Simulation summary

Q: What does hybrid DFT (HSE06) give for trigonal Li<sub>9</sub>Mg<sub>2</sub>CoO<sub>3</sub> (space group P-3m1)?
A: The total magnetic moment per atom is 0.1 μB per atom.

Task: estimate the DFT (r2SCAN) result for bcc palladium.
Answer: cell volume per atom 15 Å³ per atom
In the lab, Pd (Fm-3m) shows a volume of 14.75 Å³/atom (diffraction).

Q: What does hybrid DFT (HSE06) give for monoclinic SiO<sub>2</sub> (silicon(IV) oxide) (space group Cc)?
A: The shortest O nearest-neighbour distance is 1.602 angstrom and the maximum distance from O to its first-shell neighbors is 1.609 angstrom.

Task: estimate the DFT (PBEsol) result for cubic LiScPdGe (space group P-43m) (-1.5% biaxial strain in the (111) plane).
Answer: cell volume per atom 16 Å³ per atom

Task: estimate the DFT (PBEsol) result for rhombohedral InAl<sub>4</sub>N<sub>2</sub>As<sub>3</sub> (space group R3m).
Answer: cell volume per atom 19 Å³ per atom

Q: What does MACE-MPA-0 (machine-learned potential) give for 2H-barium nickel trioxide (space group P6<sub>3</sub>/mmc) (+1% biaxial strain in the (0001) plane)?
A: The cell volume per atom is 14 Å³ per atom.
Measurements on unstrained BaNiO3 (P63/mmc) find a volume of 13.20 Å³/atom (diffraction).

Task: estimate the PET-OMat-S (machine-learned potential) result for InAl3N2P2 (space group P3m1).
Answer: stiffness matrix element C44 41.71 GPa, Hill-averaged Poisson ratio 0.294, empirical-model Hv 6.876 GPa, longitudinal acoustic velocity (polycrystalline average) 6.557 km s⁻¹, polycrystalline transverse sound velocity 3.541 km s⁻¹ and Θ<sub>D</sub> (elastic) 463.8 K

Task: estimate the DFT (r2SCAN) result for monoclinic HfZn<sub>3</sub>AlGa<sub>2</sub> (space group C2/m) (C2/m order with 33% unlike pairs).
Answer: density of states within about 0.4 eV of the Fermi energy 0.263 states/eV per atom and total energy with respect to the C2/m configuration with 67% unlike-atom pairs 3.313 meV atom⁻¹

Q: What does DFT (r2SCAN) give for hexagonal BaAu<sub>2</sub>Ge (space group P6<sub>3</sub>/mmc)?
A: The formation energy is -0.5 eV atom⁻¹.

Task: estimate the hybrid DFT (HSE06) result for rhombohedral AgBiSe2 (space group R-3m) (at 1.5 GPa).
Answer: relative volume change -2.422 %

Task: estimate the M08-SO result for RbSO4F (space group P-1).
Answer: calculated minimum direct band gap 9.069 eV

Task: estimate the DFT (PBEsol) result for FePtSi (space group P63/mmc).
Answer: formation energy -0.4 eV atom⁻¹